Computed values

tetragonal InCu$_2$Pd$_5$ (P4/mmm) by r2SCAN meta-GGA → calculated band gap 0.0 eV
orthorhombic magnesium silicon nitride by G₀W₀@r2SCAN → calculated band gap by G0W0 6.33 eV [observed: band gap 5.6 eV (wurtzite-type superstructure, orthorhombic, powder, X-ray absorption and emission spectroscopy)]
rhombohedral MnNi$_4$Ge$_3$O$_{12}$ (R$\bar{3}$) by r2SCAN+U → formation energy -1.7 eV per atom
wurtzite beryllium monosulfide, S-site P by the study of a defect (r2SCAN+rVV10, against HSE06's band edges, with one trapped carrier's self-interaction removed) → defect's formation energy in mid-gap, under the growth that favours it 0.66 eV